{"compound": "LiCdGaTe3", "space_group": "Cm", "method": "r2SCAN", "hole mass (harmonic mean over directions) [m_e]": 0.360, "shear modulus (Hill average) [GPa]": 13.83, "Young's modulus (Hill average) [GPa]": 36.20, "Poisson's ratio (Hill average)": 0.309, "longitudinal speed of sound in a polycrystal [km/s]": 3.162}
{"compound": "CaZr2Co2", "space_group": "I4/mmm, no. 139", "method": "r2SCAN-L", "density of states within about 0.2 eV of the Fermi level [states/eV per atom]": 0.817}
{"compound": "beta-cristobalite SiO2", "space_group": "I-42d", "method": "r2SCAN", "remark": "without LO-TO splitting", "highest zone-center phonon frequency [cm⁻¹]": 1138, "lab value": "SiO2 (P42/mnm): highest zone-centre phonon 966.2 cm⁻¹ (Raman)"}
{"compound": "Mg2CdSc6Zn3", "space_group": "Cmmm", "method": "MGGAC", "density of states within about 0.4 eV of the Fermi level [states/eV per atom]": 0.728}
{"compound": "W2VC3", "space_group": "Cm, no. 8", "method": "PET-OMat-S (machine-learned potential)", "remark": "without LO-TO splitting", "highest zone-center phonon frequency [cm⁻¹]": 723}
{"compound": "CdZn3Se4", "space_group": "P-4m2", "method": "HSE06", "remark": "without LO-TO splitting", "highest zone-center phonon frequency [cm⁻¹]": 231}
{"compound": "LaAg2GeSi", "space_group": "I4mm", "system": "+1.2% biaxial strain in the (001) plane", "method": "HISS", "remark": "without LO-TO splitting", "highest zone-center phonon frequency [cm⁻¹]": 368}
{"compound": "Ti4WMo3C4", "space_group": "R3m, no. 160", "method": "HSE06", "formation energy [eV per atom]": -0.4}